* BeOs<sub>5</sub>Zr<sub>3</sub> [P-62m, hexagonal]: r2SCAN ρ 14.19 g/cm3, decomposition energy (negative if stable) 256 meV/atom, E<sub>coh</sub> per atom 7.06 eV per atom, DOS(E<sub>F</sub>) 0.74 per eV per atom
* Cu<sub>4</sub>Pd<sub>3</sub>Ni [Im-3m, cubic]: r2SCAN max. atomic moment 0.80 μB, absolute value of the spin polarization at E<sub>F</sub> 0.0 %
* SnSrLi<sub>2</sub>S<sub>4</sub> [I-42m, tetragonal]: r2SCAN volume 22 A^3/atom; vs measured: volume 21.94 Å³/atom (296 K, diffraction)
* CrNiF<sub>6</sub> [R-3, rhombohedral]: r2SCAN+U volume 12 A^3/atom
* Cr<sub>2</sub>La<sub>2</sub>O<sub>5</sub>N [P1, triclinic]: r2SCAN+rVV10 max. atomic moment 2.28 μB, μ_0M_s 0.20 T, energy of the lowest non-ferromagnetic order relative to the ferromagnetic state -54 meV per magnetic atom
* Rh<sub>3</sub>BaO<sub>6</sub> [Cmcm, orthorhombic]: r2SCAN+rVV10 ρ 6.16 g/cm3, E<sub>coh</sub> per atom 5.12 eV per atom, DOS(E<sub>F</sub>) 0.32 per eV per atom
* Ni<sub>11</sub>Y<sub>3</sub>B<sub>4</sub> [P6/mmm, hexagonal]: r2SCAN volume 12 A^3/atom
* Ba2SeS [R-3m]: PBE volume 35 A^3/atom
* Lu<sub>2</sub>BaS<sub>4</sub> [Cmcm, orthorhombic]: r2SCAN magnetic moment 0.0 μB per atom
* KLuC<sub>2</sub>O<sub>6</sub> [C2/c, monoclinic]: r2SCAN+rVV10 ρ 4.49 g/cm3, decomposition energy (negative if stable) -64 meV/atom, E<sub>coh</sub> per atom 6.14 eV per atom
* GaCuRuMg [F-43m, cubic]: r2SCAN elastic shear modulus 44 GPa, Young modulus 119 GPa
* CrAcSrO<sub>4</sub> [I4mm, tetragonal]: r2SCAN+U max. atomic moment 2.35 μB, μ_0M_s 0.00 T, energy of the lowest non-ferromagnetic order relative to the ferromagnetic state -76 meV per magnetic atom